Calculated properties

[PBE+D3(BJ)] ordered AlSe0.5S0.5 in #187 (remark: without LO-TO splitting): highest-frequency Γ mode without LO–TO splitting = 483 1/cm
[PET-OMAD-S (machine-learned potential)] Na4MgCu in I422 (remark: without LO-TO splitting): highest-frequency Γ mode without LO–TO splitting = 237 1/cm
[DFT (PBEsol)] TaTiSi2 (tantalum titanium silicide) in #47 (remark: without LO-TO splitting): highest-frequency Γ mode without LO–TO splitting = 399 1/cm
[MACE-MPA-0 (machine-learned potential)] ordered Cd0.8Zn0.2O in #139 (remark: without LO-TO splitting): highest-frequency Γ mode without LO–TO splitting = 502 1/cm
[DFT (PBEsol)] hexagonal La2O3 in P-3m1, -1.5% biaxial strain in the (0001) plane (remark: without LO-TO splitting): highest-frequency Γ mode without LO–TO splitting = 442 1/cm [experiment: unstrained La2O3 (P-3m1): highest zone-centre phonon = 408 cm⁻¹ (single crystal, Raman spectroscopy)]
[DFT-LDA] TaOs2Al in Fm-3m (remark: without LO-TO splitting): highest-frequency Γ mode without LO–TO splitting = 308 1/cm
[MACE-MPA-0 (machine-learned potential)] Ag2CuBi in P3m1 (remark: without LO-TO splitting): highest-frequency Γ mode without LO–TO splitting = 160 1/cm
[PET-OMat-S (machine-learned potential)] Y5InN6 (yttrium indium nitride) in #12 (remark: without LO-TO splitting): highest-frequency Γ mode without LO–TO splitting = 545 1/cm
[PET-MAD-S 1.6 (machine-learned potential)] AgAlTe2O8 in #13 (remark: without LO-TO splitting): highest-frequency Γ mode without LO–TO splitting = 797 1/cm
[PET-OMAD-S (machine-learned potential)] PbMgSSe in #25 (remark: without LO-TO splitting): highest-frequency Γ mode without LO–TO splitting = 279 1/cm
[DFT (PBE)] CsLiMoO4 in I-4 (remark: without LO-TO splitting): highest-frequency Γ mode without LO–TO splitting = 903 1/cm [experiment: CsLiMoO4 (F-43m): highest zone-centre phonon = 925 cm⁻¹ (single crystal, stimulated Raman scattering)]
[WC] L12 Ni3Au (remark: doubtful: the pseudopotential, basis or grid may have caused an error; without LO-TO splitting): highest-frequency Γ mode without LO–TO splitting = 230 1/cm
[DFT (PBEsol)] ZnO in P42/mnm (remark: without LO-TO splitting): highest-frequency Γ mode without LO–TO splitting = 572 1/cm [experiment: ZnO (P63mc): highest zone-centre phonon = 552 cm⁻¹ (the silent B1 mode, at 10 K, by inelastic neutron scattering, on a single crystal)]
[PET-OMat-S (machine-learned potential)] Mg2PdAg intermetallic in #123, +3.6% biaxial strain in the (110) plane (remark: without LO-TO splitting): highest-frequency Γ mode without LO–TO splitting = 248 1/cm
[vdW-DF-cx] ordered Ba0.5Ca0.5HfO3 in #38 (remark: without LO-TO splitting): highest-frequency Γ mode without LO–TO splitting = 798 1/cm
[DFT (PBE)] ordered Cs0.5K0.5F in #123 (remark: without LO-TO splitting): highest-frequency Γ mode without LO–TO splitting = 192 1/cm
[PET-OMAD-S (machine-learned potential)] ordered Ge0.875Si0.125 in #156, -1.5% uniaxial strain along [11-20] (remark: without LO-TO splitting): highest-frequency Γ mode without LO–TO splitting = 385 1/cm
[PET-OMat-S (machine-learned potential)] Li2PdI6 (lithium palladium iodide) in #139 (remark: without LO-TO splitting): highest-frequency Γ mode without LO–TO splitting = 209 1/cm
[optB88-vdW] CaC2-type LuC2 in I4/mmm (remark: without LO-TO splitting): highest-frequency Γ mode without LO–TO splitting = 1633 1/cm
[Stillinger-Weber (force field)] Zn5HgSe2Te4 in #156 (remark: without LO-TO splitting): highest-frequency Γ mode without LO–TO splitting = 307 1/cm
[PET-OMAD-S (machine-learned potential)] MoS2, sheet, -0.8% biaxial strain in its plane (remark: without LO-TO splitting): highest-frequency Γ mode without LO–TO splitting = 465 1/cm
[CHGNet 0.3.0 (machine-learned potential)] ordered Si0.5Ge0.5 in #11, -1.2% biaxial strain in the (001) plane (remark: without LO-TO splitting): highest-frequency Γ mode without LO–TO splitting = 468 1/cm [experiment: Si0.5Ge0.5 (diamond-type random alloy, Fd-3m): highest zone-centre phonon = 490 cm⁻¹ (film, 300 K, Raman scattering)]
[PBE+D3(BJ)] Ba3ZnP2S in #123, at 1.5 GPa (remark: without LO-TO splitting): highest-frequency Γ mode without LO–TO splitting = 419 1/cm
[GFN1-xTB (tight binding)] In3Ga2P5 in R3m (remark: without LO-TO splitting): highest-frequency Γ mode without LO–TO splitting = 368 1/cm